First-principles data

Formula	Space group	Case	Method	Remark	Result	observed
Pt3Te2	R32	-0.75% biaxial strain in the (11-20) plane	r2SCAN meta-GGA	-	electronic density of states near the Fermi level (within about 0.2 eV) 0.297 states/eV per atom; strain energy 1.279 meV atom⁻¹; mean in-plane stress σ∥ (positive = tensile) -1.265 GPa	-
MnRh₂Ga	I4/mmm	in the VRh₂Ga lattice	TPSS	-	calculated band gap Eg 0.00 eV	-
InAlPSb	P3m1	-	r2SCAN meta-GGA	-	bulk modulus 61 GPa	-
SrFe₂Se₆	P-31m	external pressure of 1.5 GPa	GGA-PBEsol	doubtful: the cells may differ in a second way, such as a distortion that only some of them made, so their differences needn't come from the stated change	atomic volume 21.0 Å³ per atom	-
Rb₆O₂ClBr	Cmmm	-	HSE06 hybrid DFT	-	E_f -1.33 eV per atom	-
ZrSnS₂Se₂	P3m1	+2.4% (0001) biaxial strain	rev-vdW-DF2	-	atomic volume 25.0 Å³ per atom	-
Fe₄Ni₅	I4/mmm	-	MEAM (force field)	doubtful: the cell is unstable against strain in DFT	Hill shear modulus 74.44 GPa; VRH-averaged elastic modulus E 195.8 GPa; c11 281.5 GPa; c12 104.2 GPa; c13 143.6 GPa; c33 245.1 GPa	-
TiV2NiSi2	R-3m	-	GGA-PBEsol	-	E_f -0.05 eV per atom	-
Co₅PdNi₂	R3m	-	GGA-PBEsol	-	atomic volume 11.1 Å³ per atom	-
La₄FeCuCo₂Ge₈	Cm	-3% (001) biaxial strain	r2SCAN meta-GGA	-	electronic density of states near the Fermi level (within about 0.4 eV) 0.487 states/eV per atom; strain energy 18.82 meV atom⁻¹; mean in-plane stress σ∥ (positive = tensile) -5.459 GPa	-
CsGdO₂	P6₃/mmc	+3% (0001) biaxial strain	MACE-MPA-0+D3(BJ) (machine-learned potential)	-	strain energy 19.45 meV atom⁻¹; mean in-plane stress σ∥ (positive = tensile) 5.320 GPa	-
La2YBiO4Te2	Amm2	-	HSE12	-	calculated lowest direct bandgap 2.341 eV	-
V4CrCo3	P4/mmm	-	PET-OMat-S (machine-learned potential)	-	min. optical phonon freq. at Γ (imag. as negative) 86.76 cm^-1	-
ZrV2S4	Cm	-	OFR2	-	calculated band gap Eg 0.00 eV	-
Zr₃TiSe₈	Cmmm	-	GGA-PBEsol	-	E_f -1.13 eV per atom	-
Nb₄Re	I4/m	-	PBEsol+DMFT	-	maximum long-time d-shell magnetic moment in the paramagnetic phase 0.081 μ_B; maximum instantaneous local moment of a d shell 1.726 μ_B; quasiparticle mass renormalization 1.088	-
InGa6As7	R3m	-1.6% biaxial strain in the (0001) plane	HSE06 hybrid DFT	-	calculated band gap Eg 1.02 eV	-
MgHg₂S₃	Cc	+1.2% strain applied along the [010] axis	PBEsol+D3(BJ)	-	atomic volume 24.0 Å³ per atom	-
cubic TiO₂	Fm-3m	-	Buckingham (force field)	-	atomic volume 9.3 Å³ per atom	TiO2 (P42/mnm): volume 10.41 Å³/atom (diffraction)
In3ScO6	R-3	+5.4% shear strain between [11-20] and [0001]	TPSS	-	calculated lowest direct bandgap 2.166 eV	-
IrTi₇	P2/m	-	r2SCAN meta-GGA	-	D_calc 6.665 g/cc; average nearest-neighbor distance 2.729 Å; lattice parameter along the a axis 4.653 Å; lattice parameter b 3.056 Å; unit cell dimension c 9.291 Å; β (conventional cell) 96.05 °	-
anti-CdI2-type Ti₂O	P-3m1	+1% strain applied along the [0001] axis	vdW-DF3-opt2	-	electronic density of states near the Fermi level (within about 0.2 eV) 0.365 states/eV per atom; average electron speed at the Fermi level 3.826 10⁵ m/s	-
WSn4C5	P3m1	-	r2SCAN meta-GGA	-	lattice parameter along the a axis 3.494 Å; unit cell dimension c 14.59 Å; D_calc 7.737 g/cc; average nearest-neighbor distance 2.129 Å	-
Mn₅Co₆Ge	Immm	-2% strain applied along the [001] axis	PBEsol+DMFT	-	maximum long-time d-shell magnetic moment in the paramagnetic phase 3.222 μ_B; maximum instantaneous local moment of a d shell 3.452 μ_B	-